Computed values

Q: What does MS-PBEl give for Ga5IrHf (space group P4/mmm)?
A: The DOS within ~0.2 eV of EF is 0.369 states/eV per atom.

Q: What does r²SCAN give for BaTeWO6 (space group P3) (remark: doubtful: two programs disagree under PBEsol)?
A: The directionally averaged hole effective mass (harmonic mean) is 6.374 m0.

Q: What does HSE06+D3(BJ) give for Sn3S4Te2 (space group P3m1) (+2% (0001) biaxial strain)?
A: The DOS within ~0.2 eV of EF is 0.082 states/eV per atom.

Q: What does PET-OMat-S (machine-learned potential) give for Hg2SSe (space group R3m) (12% unlike-species pairs, R3m ordering)?
A: The E_form is -0.15 eV/atom.

Q: What does r²SCAN give for Mn3Ir4 (space group I4/mmm) (remark: doubtful: it includes the strain energy of another functional's geometry)?
A: The E_form is 0.00 eV/atom.

Q: What does AM05 give for NiRb2F4 (space group I4/mmm) (parallel spins)?
A: The maximum site-projected spin moment is 1.653 Bohr magnetons.

Q: What does LDA (VWN) give for manganese selenide (MnSe) (space group P-3m1) (+2% (0001) biaxial strain)?
A: The calculated smallest direct gap is 1.019 eV.
Experimentally, MnSe (F-43m) has a band gap of 3.4 eV (film).

Q: What does MACE-MPA-0 (machine-learned potential) give for TiV3S5Te3 (space group P3m1) (remark: doubtful: it includes the strain energy of another functional's geometry)?
A: The E_form is -0.71 eV/atom.

Task: estimate the PET-OMAD-S (machine-learned potential) result for GaHg2CuSe4 (space group Cm).
Answer: cell volume per atom 24.9 Å^3/atom

Q: What does LDA give for CaYZn2Ga2 (space group P-3m1)?
A: The calculated bandgap energy is 0.00 eV.

Q: What does r²SCAN+rVV10 give for Pb2GeCl6 (space group R-3m)?
A: The E_form is -1.18 eV/atom.

Task: estimate the TM result for MoNb2TaS8 (space group Pmm2) (+1% strain applied along the [100] axis).
Answer: DOS within ~0.4 eV of EF 0.572 states/eV per atom

Task: estimate the rVV10 result for Cr2OSBr2 (space group Pmmn) (at a pressure of 1 GPa).
Answer: total magnetic moment per atom 1.00 μB/atom

Task: estimate the HSE06 result for chalcopyrite-type zinc germanium phosphide.
Answer: calculated smallest direct gap 2.093 eV
Experiment gives it a smallest direct gap of 2.34 eV (300 K, reflectance spectra).

Q: What does PBEsol+DMFT give for Ru3Ni2Co2 (space group R-3m)?
A: The highest long-lived on-site d-electron moment in the paramagnetic (PM) phase is 0.734 Bohr magnetons, the instantaneous d-shell moment (maximum over sites) is 1.626 Bohr magnetons and the effective mass enhancement is 1.943.

Q: What does HSE06 give for Ti3La4O12 (space group R-3) (-3% (11-20) biaxial strain)?
A: The calculated bandgap energy is 4.26 eV.
Measurements on unstrained Ti3La4O12 (R-3) find a band gap of 3.95 eV (powder, diffuse reflectance onset).

Task: estimate the r²SCAN result for Cd2SnS2Se (space group I4mm).
Answer: DOS within ~0.2 eV of EF 0.116 states/eV per atom

Task: estimate the r²SCAN result for Ti2GeSiO8 (space group I-4).
Answer: cell volume per atom 9.2 Å^3/atom

Q: What does r²SCAN+rVV10 give for C3H3BrO2 (space group Cmc21) (at 3 GPa)?
A: The E_onset (α = 10 μm⁻¹) is 3.123 eV, the reflectance at 589 nm is 12.59 %, the 589 nm refractive index is 2.100, the extinction coefficient at 589 nm is 0.000, the 193 nm refractive index is 1.842 and the extinction coefficient at 193 nm is 0.833.

Task: estimate the HSE06+D3 result for C7H5NO5 (space group P-1) (-1.5% (001) biaxial strain).
Answer: lattice parameter a 5.001 Å, lattice parameter b 8.681 Å, c 9.379 Å, mass density 1.723 g/cm^3, mean nearest-neighbour distance 1.151 Å and shortest center-to-vertex distance in the H coordination polyhedron 0.987 Å
Experimentally, C7H5NO5 (P-1) has a = 5.123, b = 8.776, c = 9.268 Å (120 K, X-ray diffraction, on the paper's own axes).

Task: estimate the LDA result for Ga2Al2AsSb3 (space group Fmm2) (Amm2 order) (remark: doubtful: it includes the strain energy of another functional's geometry).
Answer: total energy with respect to the Pmm2-ordered phase -2.974 meV per atom

Task: estimate the LDA result for C32H34N2O2S2 (space group P-1) (remark: doubtful: it includes the strain energy of another functional's geometry).
Answer: E_form -0.16 eV/atom

Task: estimate the SevenNet-0 (machine-learned potential) result for RuNi2Pt12 (space group I4/m).
Answer: lowest optical phonon frequency at Γ (imaginary shown as negative) 56.30 cm-1

Task: estimate the MACE-MPA-0 (machine-learned potential) result for Ni3Rh5 (space group I-4m2).
Answer: E_form 0.04 eV/atom

Task: estimate the PBEsol+DMFT result for FeGaO4 (space group I41md) (-0.8% biaxial strain in the (001) plane).
Answer: highest long-lived on-site d-electron moment in the paramagnetic (PM) phase 2.842 Bohr magnetons and instantaneous d-shell moment (maximum over sites) 3.109 Bohr magnetons

Task: estimate the HSE06 result for Cu3Co (space group I4/mmm).
Answer: calculated bandgap energy 0.00 eV

Task: estimate the PBEsol result for Al3Ga5As8 (space group R3m) (38% unlike-species pairs, R3m ordering).
Answer: E_form -0.36 eV/atom

Task: estimate the PBEsol result for Pd3In4 (space group C2/m).
Answer: DOS within ~0.2 eV of EF 0.411 states/eV per atom

Task: estimate the TASK result for HgCd5O6 (space group C2/m) (remark: doubtful: so small a gap may close between the k-points).
Answer: E_onset (α = 10 μm⁻¹) 2.457 eV, reflectance at 589 nm 18.75 %, 589 nm refractive index 2.475, extinction coefficient at 589 nm 0.331, 193 nm refractive index 1.942 and extinction coefficient at 193 nm 0.876

Q: What does HSE06 give for BeZnGe2N4 (space group I-4)?
A: The calculated bandgap energy is 3.92 eV.

Q: What does PBEsol give for Sc3Cu2Hg (space group P4/mmm)?
A: The cell volume per atom is 17.9 Å^3/atom.

Q: What does r²SCAN give for ULi4O5 (space group I4/m) (+0.75% (001) biaxial strain) (remark: without LO-TO splitting)?
A: The highest optical phonon frequency at Γ is 712 cm-1.